First-principles data

formula; symmetry; experimental value; functional; remark; computed Eg [eV]
monoclinic HfSi2O6; C2/c, #15; -; HSE06; -; 7.44
tetragonal ordered BaHf0.5Ti0.5O3; P4mm, #99; BaHf0.5Ti0.5O3 (alloy, amorphous): optical gap = 4.6 eV (film, direct allowed transition fit, spectroscopic ellipsometry); DD-r²SCANH with spin-orbit coupling; -; 4.77
orthorhombic Al7HfTa16O48; Fmmm, #69; -; HSE06; -; 0.07
cubic ordered CdTe0.75Se0.25; P-43m, #215; -; HSE06; -; 1.44
tetragonal AgHg2InS4; I-4, #82; -; HSE06; -; 0.90
chalcopyrite ZnGeSb2; I-42d; -; HSE06+D3; -; 0.75
orthorhombic Cu2CdGeS4; -; band gap = 2.05 eV (orthorhombic wurtzite-like, quoted from earlier experiment); DD-r²SCANH with spin-orbit coupling; -; 1.68
LiNbO2; P63/mmc; -; HSE06; -; 2.40
tetragonal CaYAlO4; I4mm, #107; -; DD-r²SCANH with spin-orbit coupling; -; 6.35
Ho8PdCu8Pb7; Fmm2; -; r2SCAN; 4f levels left out; 0.00
RuGe; P213; band gap = 0.15 eV (B20 cubic, ceramic, electrical resistivity); HSE06+D3; -; 0.61
orthorhombic TlPb3Se4; Cmmm, #65; -; r²SCAN+rVV10; -; 0.00
scheelite-type AgTcO4; -; -; HSE06; -; 3.47
monoclinic NaCa7Sn4Se16; C2/m, #12; -; HSEsol; -; 0.00
Y7BeIn8Te16; C2; -; r2SCAN; -; 0.00
cubic La3Ni6Ga2; Im-3m, #229; -; r2SCAN; -; 0.00
trigonal Sr17Cu18HgP18; P-3m1, #164; -; HSE06; -; 0.00
orthorhombic CdAlSbS; Pca2_1, #29; -; DD-r²SCANH with spin-orbit coupling; -; 2.10
monoclinic Al8Te12S3; C2/c, #15; -; HSE06; -; 1.04
orthorhombic ordered Hg0.25Zn0.75Te; Pmn2_1, #31; -; evGW0; -; 1.93
orthorhombic ordered Cd0.2Zn0.8O; Cmc2_1, #36; -; HSE06; -; 2.10
Cu8InGa7O16; P1; -; HSE06; -; 1.06
monoclinic Lu2ZrO5; C2/c, #15; -; DD-RSH-CAM with spin-orbit coupling; -; 7.32
tetragonal Hf2ReGa; P4/mmm, #123; -; r2SCAN; -; 0.00
orthorhombic RbTlSe3; Cmc2_1, #36; -; HSE06; -; 1.23
trigonal BaSnTeO6; P312, #149; -; HSE06 with spin-orbit coupling; -; 4.56
hexagonal ordered Cd0.2Zn0.8S; P6_3mc, #186; Cd0.2Zn0.8S (alloy, F-43m): band gap = 3.25 eV (film, 190 nm, optical absorption); DD-r²SCANH with spin-orbit coupling; -; 3.30
monoclinic AgCdAlTe3; Cm, #8; -; HSE06; -; 1.33
tetragonal ordered CdGe0.5Si0.5P2; I-4, #82; -; DD-r²SCANH with spin-orbit coupling; -; 2.11
Sc17GaIr6O36; P1; -; r²SCANh; -; 3.47
orthorhombic PtAsS; Pbcn, #60; -; HSE06+D3; -; 2.06
pyrochlore In2Ru2O7; -; -; r2SCAN; -; 0.24